Computed values

| crystal | space group | system | observed | theory | remark | top zone-centre optical mode [cm^-1] |
|---|---|---|---|---|---|---|
| orthorhombic TiPt3Cu2 | Cmmm, orthorhombic | - | - | PET-OMAD-S (machine-learned potential) | without LO-TO splitting | 248 |
| monoclinic InGa4As4Sb | Cm, monoclinic | - | - | SevenNet-l3i5 (machine-learned potential) | without LO-TO splitting | 225 |
| orthorhombic Li2GeO3 | Imm2, orthorhombic | - | - | MACE-MPA-0 (machine-learned potential) | without LO-TO splitting | 731 |
| tetragonal MnPtNi2 | P4/mmm, tetragonal | - | - | r2SCAN | without LO-TO splitting | 262 |
| cubic Ir7Ag | Fm-3m, cubic | - | - | HSE06 | without LO-TO splitting | 242 |
| CuAu-ordered Ga2PAs | P-4m2 | - | - | GFN1-xTB (tight binding) | without LO-TO splitting | 294 |
| trigonal Ag8Cu | P-3m1, trigonal | - | - | EAM (force field) | without LO-TO splitting | 199 |
| TiAgAl | P63/mmc | - | - | PBEsol | without LO-TO splitting | 312 |
| trigonal Sc2Au4Cd3 | P-3m1, trigonal | - | - | PBEsol | without LO-TO splitting | 202 |
| monoclinic Si6S5 | C2/m, monoclinic | - | - | PET-OMat-S (machine-learned potential) | without LO-TO splitting | 481 |
| monoclinic MnCo2Ni8 | C2/m, monoclinic | - | - | MEAM (force field) | without LO-TO splitting | 310 |
| trigonal PdNi4Cu4In3 | P3m1, trigonal | - | - | PET-OMat-S (machine-learned potential) | without LO-TO splitting | 233 |
| tetragonal VNi2Ga | P4/mmm, tetragonal | - | - | PBEsol | without LO-TO splitting | 283 |
| monoclinic Mg2SnBeSe4 | C2/m, monoclinic | - | - | PET-OMat-S+D3(BJ) (machine-learned potential) | without LO-TO splitting | 318 |
| rhombohedral Ba2LaSbO6 | R-3, rhombohedral | - | - | PBEsol | without LO-TO splitting | 708 |
| monoclinic LaIn2BiSe4 | P2/m, monoclinic | - | - | MACE-MPA-0 (machine-learned potential) | without LO-TO splitting | 154 |
| hexagonal YPt2Zn3 | P6/mmm, hexagonal | - | - | PET-OMat-S (machine-learned potential) | without LO-TO splitting | 249 |
| trigonal PtPd2Te3Se3 | P3m1, trigonal | - | - | MACE-MPA-0 (machine-learned potential) | without LO-TO splitting | 171 |
| cubic RuPtAgAl | F-43m, cubic | - | - | r2SCAN | doubtful; without LO-TO splitting | 219 |
| triclinic C7H10O5 | P1, triclinic | - | - | rVV10 | without LO-TO splitting | 3118 |
| gray selenium (Se) | - | - | highest zone-centre phonon 236 cm⁻¹ (chain-structured selenium, powder, Raman spectroscopy) | r2SCAN | doubtful: it relaxed to a cell whose proportions differ from the given one's by over 8%; without LO-TO splitting | 246 |
| hexagonal GdNiGe | P6_3/mmc, hexagonal | - | - | PET-OMat-S (machine-learned potential) | doubtful: it relaxed to a cell whose proportions differ from the given one's by over 8%; without LO-TO splitting | 235 |
| UBi | Pm-3m | - | - | r2SCAN | doubtful; without LO-TO splitting | 92 |
| triclinic C18H12N6NiS4 | P-1, triclinic | external pressure of 2 GPa | - | r2SCAN+D3(BJ) | without LO-TO splitting | 3398 |
| Cu2RhCo4Ni | P4/mmm | - | - | rVV10 | without LO-TO splitting | 266 |
| orthorhombic MgHg2Zn2Se5 | C222_1, orthorhombic | - | - | PET-OMat-S (machine-learned potential) | without LO-TO splitting | 276 |
| Fe4IrNiGe2 | P-4m2 | - | - | MACE-MPA-0 (machine-learned potential) | doubtful: it relaxed to a cell whose proportions differ from the given one's by over 8%; without LO-TO splitting | 241 |
| tetragonal Ba2Pb2As2O | I4/mmm, tetragonal | - | - | MACE-MPA-0 (machine-learned potential) | without LO-TO splitting | 159 |
| hexagonal SnMg2F6 | P-62m, hexagonal | - | - | PBEsol | without LO-TO splitting | 455 |
| trigonal Li2ZrBr6 | P-31m, trigonal | - | - | rev-vdW-DF2 | without LO-TO splitting | 292 |
| monoclinic PbSn2HgS4 | P2/m, monoclinic | - | - | PET-OMAD-S (machine-learned potential) | without LO-TO splitting | 236 |
| monoclinic In2Se3S2 | Cm, monoclinic | - | - | PET-OMAD-S (machine-learned potential) | without LO-TO splitting | 311 |